crystal, symmetry, case, observed, theory, remark, result
La4CoAg2, C2/m, at 2 GPa, -, DFT (r2SCAN), -, calculated band gap 0.0 eV
YInSe3, R3m, -, -, HSEsol, -, calculated smallest direct gap 1.417 eV
Co5Ni2, I4/mmm, 2 GPa, -, optPBE-vdW, -, density of states within about 0.2 eV of the Fermi level 1.082 states/eV per atom; spin polarisation near the Fermi level -72.65 %; largest spin moment on one atom 1.624 μB
ZnRhSi2, P4/nmm, under uniaxial strain of +1.5% in the [010] direction, -, mBEEF, -, density of states within about 0.2 eV of the Fermi level 0.283 states/eV per atom
Mg2Cd2HgTe5, Cm, -, -, PET-MAD-S 1.6 (machine-learned potential), -, formation energy -0.7 eV/atom
Ga4AlBP4Sb2, Cm, -, -, DFT-PBEsol, -, volume 21 Å³/atom
InS2, P-3m1, -, -, DFT (LDA), -, density of states within about 0.2 eV of the Fermi level 0.642 states/eV per atom; mean Fermi velocity 5.651 10⁵ m/s
LaGa2, P6/mmm, +2% uniaxial strain along [1-100], -, SG4, -, lowest optical phonon at the zone centre (negative if imaginary) 65.64 cm⁻¹
TaNb3Pd2Si4, Cm, -, -, DFT-PBEsol, -, calculated band gap 0.0 eV
TiRhCoTl, I-4m2, lattice parameters set to TiRhCoCd values, -, DFT-PBEsol, -, Poisson's ratio (Hill average) 0.407; longitudinal speed of sound in a polycrystal 4.876 km/s; transverse speed of sound in a polycrystal 1.930 km/s; elastic Debye temperature 269.1 K
Ba2Zr2N5, P4/mmm, -, -, DFT (r2SCAN), -, bulk modulus 110 GPa
Ti2MnFeIr2Al2, P-4m2, lattice parameters set to Hf2MnFeIr2Al2 values, -, hybrid DFT (HSE06), -, magnetic moment 0.9 μB/atom
Sc4RhCu3, P4/mmm, -, -, MACE-MPA-0 (machine-learned potential), -, elastic constant C44 45.85 GPa; Poisson's ratio (Hill average) 0.289; longitudinal speed of sound in a polycrystal 5.113 km/s; transverse speed of sound in a polycrystal 2.783 km/s; elastic Debye temperature 358.4 K
CsRbPdC2, P3m1, -, -, DFT-PBEsol, -, formation energy 0.1 eV/atom
Ru3Ge4, R-3m, -, -, SevenNet-l3i5 (machine-learned potential), -, lowest optical phonon at the zone centre (negative if imaginary) 84.82 cm⁻¹
Ba3SrGe2O8, Amm2, strained +1.5% in shear between [100] and [010], -, hybrid DFT (HSE06), -, mean distance to the nearest neighbour 2.127 Å; shortest distance from O to its first shell of neighbours 1.855 Å; longest distance from O to its first shell of neighbours 1.992 Å
Mn3Al3SiGe2, Amm2, -, -, DFT (r2SCAN), -, electron effective mass 1.02 m_e
BaH4O2Br2, C2/m, lattice parameters set to SrH4O2Br2 values, -, DD-RSH-CAM, -, calculated smallest direct gap 8.425 eV
Y2CrRu2, Immm, -, -, HSE12, doubtful: it relaxed to a cell whose proportions differ from the given one's by over 8%, calculated band gap 0.0 eV
Co6Mg3Al2Si, Immm, -, -, hybrid DFT (HSE06), -, volume 12 Å³/atom
ZrNiSi2, Cmcm, -, -, RPA@r²SCAN, -, formation energy -0.7 eV/atom
neptunium(III) chloride, P6_3/m, -, -, DFT-PBEsol, -, onset of strong absorption (10 per μm) 3.196 eV; reflectance at 589 nm 16.37 %; refractive index at 589 nm 2.358; extinction coefficient at 589 nm 0.041; refractive index at 193 nm 2.686; extinction coefficient at 193 nm 0.690
MnAl, Pm-3m, -, -, hybrid DFT (HSE06), doubtful, volume 15 Å³/atom
Ag5Si2, P-1, -, -, DFT-PBEsol, -, density of states within about 0.2 eV of the Fermi level 0.306 states/eV per atom
Hg3SbI3, Pm, -, -, DFT-PBEsol, without LO-TO splitting, highest zone-center phonon 177 cm-1
hexagonal C40 titanium disilicide, -, 1.5 GPa, "TiSi2 (Fddd) at ambient pressure: band gap = 0 eV (a metal, no gap)", hybrid DFT (HSE06), -, calculated band gap 0.0 eV
Ga5P2AsSb2, I-4m2, -, -, hybrid DFT (HSE06), -, calculated smallest direct gap 1.052 eV
ScNb3C2P2, P3m1, -, -, SG4, -, density of states within about 0.2 eV of the Fermi level 0.232 states/eV per atom
Ti2Co3Zn, R-3m, -, -, hybrid DFT (HSE06), doubtful: it includes the strain energy of another functional's geometry, formation energy 0.2 eV/atom
Cs2CuBrCl6, I4/mmm, -, -, PET-OMAD-S (machine-learned potential), -, volume 29 Å³/atom
CaMn2P2, I4/mmm, ferromagnetic (100) sheets with alternating magnetization, -, SOGGA11, -, calculated band gap 0.0 eV
Ba2SrCaSe3S, C2/m, "C2/m-ordered, unlike-pair fraction 50%", -, SevenNet-l3i5 (machine-learned potential), -, bulk modulus 40 GPa